Cr4AgZnTe8 (space group F-43m) by HSE06 => mean atomic volume 26.9 Å3/atom
Y3GaSe2 (space group Immm), at 6 GPa by PBEsol => mean atomic volume 22.0 Å3/atom
MnAuLi (space group I4mm), all spins aligned parallel by N12 => mean atomic volume 14.8 Å3/atom
β-Li3TaO4 (space group C2/c), +1% uniaxial strain parallel to [001] by PBEsol => mean atomic volume 9.3 Å3/atom [expt.: unstrained Li3TaO4 (C2/c): volume = 9.43 Å³/atom (293 K, diffraction)]
C8H12N4 (space group P-1) by HSE06+D3(BJ) => mean atomic volume 9.5 Å3/atom [expt.: volume = 9.86 Å³/atom (183 K, diffraction)]
TiRuSi (space group Pnma) by HSE06 => mean atomic volume 14.3 Å3/atom [expt.: TiRuSi (Ima2): volume = 14.16 Å³/atom (diffraction)]
Zr4HfTaMo2C8 (space group C2/m), -1% (001) biaxial strain by PBEsol => mean atomic volume 11.5 Å3/atom
Pd4SiGe3 (space group Pmm2) by PBEsol => mean atomic volume 19.4 Å3/atom
CuMnO2 (space group P-1) by vdW-DF-cx => mean atomic volume 11.2 Å3/atom [expt.: CuMnO2 (C2/m): volume = 11.38 Å³/atom (diffraction)]
SrPbSn2O6 (space group I-42m), +3% (100) biaxial strain by HSE06 => mean atomic volume 13.8 Å3/atom
NiGe (space group C2/m), +1% biaxial strain in the (001) plane by r2SCAN => mean atomic volume 13.4 Å3/atom [expt.: unstrained NiGe (Pnma): volume = 13.40 Å³/atom (diffraction)]
VPd3 (space group Pm-3m) by AM05 => mean atomic volume 14.1 Å3/atom [expt.: VPd3 (I4/mmm): volume = 14.34 Å³/atom (diffraction)]